Q: What does HSE give for As₂BaZn₂ (P4/mmm, no. 123)?
A: The lowest optical phonon at the zone centre (negative if imaginary) is 15.99 cm⁻¹.

Q: What does GGA-PBEsol give for AgAl₃FeMn (I4/mmm, no. 139)?
A: The volume is 13.3 Å³/atom.

Task: estimate the vdW-DF3-opt1 result for Al₆InSb₇ (R3m, no. 160) (remark: doubtful: it includes the strain energy of another functional's geometry).
Answer: formation energy -0.18 eV/atom

Q: What does r2SCAN+D3(BJ) give for B₂Cl₃I₃ (Pm, no. 6) (under 1.5 GPa pressure)?
A: The lowest optical phonon at the zone centre (negative if imaginary) is 32.03 cm⁻¹.

Q: What does SevenNet-l3i5 (machine-learned potential) give for AgAs₂In₃Se₂ (P-4m2, no. 115)?
A: The elastic constant C44 is 20.71 GPa, the Poisson's ratio (Hill average) is 0.340, the longitudinal speed of sound in a polycrystal is 3.639 km/s, the transverse speed of sound in a polycrystal is 1.794 km/s and the elastic Debye temperature is 194.4 K.

In the lab, InLaO3 (Pnma) shows a volume of 13.97 Å³/atom (295 K, diffraction).
Q: What does DFT-LDA give for InLaO₃ (R-3c, no. 167)?
A: The volume is 13.5 Å³/atom.

Task: estimate the r²SCAN result for Au₂GeS₄Zn (I-42m, no. 121) (remark: without LO-TO splitting).
Answer: highest zone-center phonon 356 cm-1

Task: estimate the SevenNet-l3i5 (machine-learned potential) result for CsIK₂O (P4/mmm, no. 123).
Answer: volume 35.2 Å³/atom

Task: estimate the HSE result for CaSnSr (F-43m, no. 216).
Answer: bulk modulus 29 GPa

As measured, InNbO4 (P2/c) has a volume of 11.96 Å³/atom (diffraction).
Q: What does GGA-PBEsol give for InNbO₄ (P2/c, no. 13)?
A: The volume is 12.0 Å³/atom.

Q: What does HSE give for CuOTeY (P4/nmm, no. 129) (under 5 GPa pressure)?
A: The calculated band gap is 2.19 eV.

Q: What does r²SCAN give for Al₂AuCuO₄ (P-6m2, no. 187) ((1,1) superlattice)?
A: The density is 7.462 g/cm³, the mean distance to the nearest neighbour is 1.919 Å, the lattice constant a is 2.874 Å, the lattice constant c is 11.78 Å, the mean distance from Cu to its 2 nearest neighbours is 1.864 Å and the mean distance from Au to its 2 nearest neighbours is 2.121 Å.

Q: What does GGA-PBEsol give for HfTaZn₂ (P4/mmm, no. 123)?
A: The elastic Debye temperature is 295.4 K.

Q: What does r2SCAN+D4+SOC give for HgZnSe2 (I-42d) (at 4.5 GPa)?
A: The volume is 23.8 Å³/atom.

Q: What does HSE give for InPt₂Zr (Fm-3m, no. 225)?
A: The density of states within about 0.2 eV of the Fermi level is 0.449 states/eV per atom and the mean Fermi velocity is 7.339 10⁵ m/s.

Task: estimate the HSE result for gamma-Ge3N4 (Fd-3m) (-1.5% uniaxial strain along [111]).
Answer: calculated smallest direct gap 3.378 eV

Q: What does r²SCAN give for GeLi₂MgS₃Se (P1, no. 1)?
A: The calculated band gap is 3.08 eV.

Task: estimate the HSE result for ScAgAlSn (Pmmm).
Answer: bulk modulus 83 GPa

Q: What does GGA-PBEsol give for Mg2SO (Cmmm) (+3.6% shear strain between [010] and [100]) (remark: without LO-TO splitting)?
A: The highest zone-center phonon is 534 cm-1.

Q: What does r²SCAN give for HfN₂Zn (R-3m, no. 166)?
A: The hole mass (harmonic mean over directions) is 0.500 m_e.

Q: What does GGA-PBEsol give for Al2InBNP3 (Cm)?
A: The volume is 16.6 Å³/atom.

Task: estimate the DD-RSH-CAM result for AsBa₂O₆Y (Fm-3m, no. 225).
Answer: calculated band gap 6.74 eV

Task: estimate the GGA-PBEsol result for B₃Ga₄P₇ (R3m, no. 160).
Answer: formation energy -0.17 eV/atom

Task: estimate the rVV10 result for In₂SSe₅ (P1, no. 1).
Answer: calculated band gap 0.30 eV

Q: What does r²SCAN give for Ti3TaIn2 (P-3m1)?
A: The resistivity times mean free path, ρλ (along c) is 22.94 10⁻¹⁶ Ω m².

Q: What does r²SCAN give for Co3RhO8 (R-3m) (remark: doubtful)?
A: The density of states within about 0.4 eV of the Fermi level is 0.650 states/eV per atom, the spin polarisation near the Fermi level is -28.30 % and the largest spin moment on one atom is 0.712 μB.

Q: What does GGA-PBEsol give for BrCl₃Na₄ (Pm-3m, no. 221)?
A: The highest zone-centre vibration of the computed cell is 196.5 cm⁻¹.

Task: estimate the r2SCAN+D3(BJ) result for BiP₅ (Cm, no. 8).
Answer: density 4.670 g/cm³, mean distance to the nearest neighbour 2.289 Å, lattice constant a 10.78 Å, lattice constant b 3.502 Å, lattice constant c 8.053 Å and β of the conventional cell 121.6 °

Q: What does GGA-PBEsol give for AgBiBr₆Na₂ (R3, no. 146)?
A: The formation energy is -1.10 eV/atom.

Task: estimate the GGA-PBEsol result for Al2ScSn (P4/mmm).
Answer: formation energy -0.39 eV/atom

Q: What does DFT-LDA give for Ag₃Ca₂Ge₄Mn (C222, no. 21)?
A: The magnetic moment is 0.35 μB/atom.

Q: What does DFT-LDA give for AuO₅PZr (C2/c, no. 15) (remark: doubtful)?
A: The hole mass (harmonic mean over directions) is 2.977 m_e.